Simulation summary

We ran PET-MAD-S 1.6 (machine-learned potential) on a neutral carbon antisite on the silicon site in Ti₅Si₃C [P6₃/mcm, hexagonal] (36-atom cell, chemical potentials of the pure elements) and found that its energy of formation is 1.9 eV.
We ran MACE-MPA-0 (machine-learned potential) on ZnCdGeSiO₆ [R3, rhombohedral] and found that its bulk modulus B is 84 GPa.
When ZrTiO4 (alloy, Pbcn) is measured, the band gap is 3.65 eV (diffuse reflectance at room temperature). We ran DFT-HSE06 on ZrTiO4 [P21212] and found that its computed minimum direct energy gap is 4.167 eV.
Measurements on bulk SiO2 (quartz, P3121) find a band gap of 9.0 eV (approximate). When α-quartz SiO₂ (0001) [P3₂21, trigonal] (16.4 Å slab) is calculated with HSE06@PBE, the computed electronic band gap is 5.7 eV.
We ran DFT-PBE on In₂GaSb₃ [Imm2, orthorhombic] (remark: doubtful) and found that its Hill-averaged shear modulus GH is 20.76 GPa, its VRH Young's modulus is 52.90 GPa, its Poisson's ratio νH in the Hill approximation is 0.274, its empirical Vickers hardness estimate is 3.134 GPa, its longitudinal wave velocity of the polycrystalline aggregate is 3.525 km/s and its polycrystalline transverse sound velocity is 1.966 km/s.
When Pt3AuBi2Sn2 [P3m1] is calculated with DFT-PBE (remark: doubtful: the cell and its end members may not have kept one structure), the mixing enthalpy with respect to P6̄m2 Pt₂BiSn and P6̄m2 Au₂BiSn is 5.356 meV atom⁻¹.
We ran revTPSS on InLiO [P4/mmm] and found that its average DOS within approximately ±0.4 eV of the Fermi level is 0.151 states/eV per atom.
We ran DFT-PBEsol on CdSnSb₂ (112̄0) [P3m1, trigonal] (6.9 Å slab) and found that its mean nearest-neighbour (NN) spacing is 2.788 Å, its slab thickness between the outermost nuclei is 5.236 Å and its smallest interatomic separation is 2.745 Å.
We ran MACE-MPA-0 (machine-learned potential) on NbCoPb [F4̄3m, cubic] (remark: without LO-TO splitting) and found that its top zone-centre optical mode is 230 1/cm.
We ran DFT-PBE on TaNbC (112̄0) [P3m1, trigonal] (9.3 Å slab) and found that its workfunction is 3.6 eV.
Experimentally, PbTe (Fm-3m) has a band gap of 0.3 eV (298 K). We ran DFT-PBEsol on rock-salt PbTe and found that its computed width of the largest electronic gap close to EF is 0.646 eV and its computed energy of the lowest unoccupied state relative to the highest occupied state is 0.646 eV.
When ordered Sb₂Se₂.₅S₀.₅ [Cm, monoclinic] is calculated with PET-OMAD-S (machine-learned potential) (remark: doubtful: it includes the strain energy of another functional's geometry), the ΔHf is -0.2 eV atom⁻¹.
We ran PET-MAD-S 1.6 (machine-learned potential) on Ta₃NbAs₃P [C2, monoclinic] and found that its Hill-averaged shear modulus GH is 97.45 GPa, its VRH Young's modulus is 243.8 GPa, its highest phonon frequency at q = 0 for the cell used in the calculation is 344.7 1/cm, its mixing enthalpy with respect to C2 Nb₄As₃P and C2 Ta₄As₃P is 1.418 meV atom⁻¹, its Poisson's ratio νH in the Hill approximation is 0.251 and its longitudinal wave velocity of the polycrystalline aggregate is 5.184 km/s.
We ran DFT-PBEsol on Ga₃AlP₃As (010) [Cm, monoclinic] (5.9 Å slab) and found that its computed minimum direct energy gap is 0.531 eV.
We ran PW91 on a substitutional phosphorus impurity at the nitrogen site (next to 3 Mo and 3 W) in ordered W₀.₂₅Mo₀.₇₅N [P6̄m2, hexagonal] (sublattice concentration 1/16) and found that its average DOS within approximately ±0.4 eV of the Fermi level is 0.420 states/eV per atom.
When the (111) surface of L12 Ag3Au [Pm-3m] (4.8 Å film) is calculated with PET-OMAD-S (machine-learned potential), the surface formation energy is 1.0 J/m².
When antifluorite K₂S (111) (8.5 Å slab) is calculated with DFT-PBEsol, the conduction band minimum below the vacuum level is 1.1 eV.
When ZrTi₂ (101̄0) [P6/mmm, hexagonal] (4.0 Å slab) is calculated with DFT-PBEsol, the average DOS within approximately ±0.2 eV of the Fermi level is 2.596 states/eV per atom.
When ordered ZnS₀.₇₅Se₀.₂₅ [Amm2, orthorhombic] is calculated with MACE-MPA-0+D3(BJ) (machine-learned potential), the ΔHf is -0.8 eV atom⁻¹.
We ran DFT-PBE on ordered MoAs₀.₅P₀.₅ [Pmc2₁, orthorhombic] and found that its ΔHf is -0.4 eV atom⁻¹.
When ordered Li₂Se₀.₅S₀.₅ [P4/mmm, tetragonal] is calculated with DFT-PBE, the highest phonon frequency at q = 0 for the cell used in the calculation is 485.8 1/cm and the mixing enthalpy with respect to Fm3̄m Li₂Se and Fm3̄m Li₂S is 6.741 meV atom⁻¹.
When the (110) surface of half-Heusler ScPdSb [F-43m] (11.1 Å film) is calculated with BLYP (remark: doubtful: it includes the strain energy of another functional's geometry), the surface formation energy is 0.8 J/m².
We ran DFT-PBE on a substitutional nitrogen impurity at the oxygen site (site 3 of 6) in ordered Ga₁.₅Al₀.₅O₃ [Cm, monoclinic] (16.7% N doping) and found that its computed energy of the lowest unoccupied state relative to the highest occupied state is 0.000 eV.
When As substituting for S (site 1 of 3) in NbWS3Te [P3m1] (1 in 12) is calculated with PBE+D3(BJ) (remark: doubtful), the average DOS within approximately ±0.4 eV of the Fermi level is 0.498 states/eV per atom.